First-principles data

In₂AlGa₃P₆ (No. 1) | r2SCAN+D3(BJ) (remark: doubtful: it includes the strain energy of another functional's geometry) | heat of formation: -0.49 eV atom⁻¹
gallium niobate (GaNbO₄) (No. 109) | r2SCAN+rVV10 | V/N: 10.8 Å3/atom; vs observed: GaNbO4 (C2): volume = 12.59 Å³/atom (diffraction)
BaSiN2 (I-42d) | PET-MAD-S 1.6 (machine-learned potential) | heat of formation: -1.30 eV atom⁻¹
TiSnSe₄ (No. 12), (100)-plane biaxial strain: -1.2% | DFT (LDA) | V/N: 22.5 Å3/atom
ZrPd2Sn (Fm-3m) | LAK | mean density of states in a window of roughly ±0.2 eV centred on E_F: 0.413 states/eV per atom | average v_F: 5.006 10⁵ m/s
MoNi₃ (No. 166) | DFT (PBEsol) | heat of formation: 0.13 eV atom⁻¹
Cd₅OSe₄ (No. 119) | DFT (LDA) (remark: without LO-TO splitting) | highest optical phonon frequency at Γ: 385 cm⁻¹
CdThF6 (Fm-3m) | r2SCAN+D3(BJ) (remark: without LO-TO splitting) | highest optical phonon frequency at Γ: 594 cm⁻¹
Fe₃Zn (No. 166) | hybrid DFT (HSE06) | net magnetic moment μ: 2.16 μB per atom
TaCoAl (No. 74) | DFT (PBEsol) | lowest zone-centre optic mode frequency (negative when imaginary): 49.40 cm⁻¹
CaCuIn₂ (No. 63), at a pressure of 2 GPa | HISS | mean density of states in a window of roughly ±0.2 eV centred on E_F: 0.241 states/eV per atom
Pb5SnS5Te (P3m1) | hybrid DFT (HSE06) (remark: without LO-TO splitting) | highest optical phonon frequency at Γ: 246 cm⁻¹
Mg₃Ir₂RhIn₃ (No. 189) | r2SCAN+SOC | V/N: 17.5 Å3/atom
YScCuAg (No. 216) | vdW-DF3-opt1 | V/N: 19.9 Å3/atom
A15 V3Ge (Pm-3n), +2.4% uniaxial strain along [110] | DFT (PBEsol) | V/N: 13.1 Å3/atom; vs observed: unstrained V3Ge (Pm-3n): volume = 13.65 Å³/atom (diffraction)
BaAlGaSe4 (Ama2) | MVS | harmonic average of the effective mass of holes over crystal directions: 0.780 mₑ
alpha-mercury sulfide, (112̄0) plane strained biaxially by +1.6%, remaining dimensions unchanged | HSE06+D3(BJ) | calculated minimum direct energy gap: 2.313 eV | total energy per atom referenced to zero strain: 2.245 meV atom⁻¹ | mean in-plane stress (negative in compression): 0.935 GPa; vs observed: unstrained HgS (P3121): band gap = 2.0 eV (red form)
K₄AuCl₃ (No. 221) | DFT (PBEsol) | harmonic average of the effective mass of holes over crystal directions: 3.627 mₑ | Voigt–Reuss–Hill shear modulus: 8.60 GPa | Hill-averaged Young's modulus: 21.98 GPa | C11: 38.82 GPa | C12: 5.34 GPa
HgZn₃S₃Se (No. 160) | Stillinger-Weber (force field) (remark: without LO-TO splitting) | highest optical phonon frequency at Γ: 445 cm⁻¹
AlSbSe₃ (No. 12) | rVV10 | compression modulus: 23 GPa
WPtCuZn (No. 216) | hybrid DFT (HSE06) | mean density of states in a window of roughly ±0.2 eV centred on E_F: 0.586 states/eV per atom | average v_F: 3.816 10⁵ m/s
molybdenum phosphide (MoP) (No. 187), (112̄0)-plane biaxial strain: -2% | DFT (r2SCAN) (remark: without LO-TO splitting) | highest optical phonon frequency at Γ: 429 cm⁻¹; vs observed: unstrained MoP (P-6m2): highest zone-centre phonon = 409 cm⁻¹ (single crystal, Raman at room temperature)
CaMgGe (No. 194) | HISS | calculated band gap: 0.00 eV
CoAlO₃ (No. 148) | DFT (r2SCAN) | mass density: 5.220 g/cm3 | mean nearest-neighbor separation: 1.859 Å | a: 4.778 Å | c-axis length: 12.93 Å | mean distance d_avg of the 6 nearest atoms from the Co site: 1.912 Å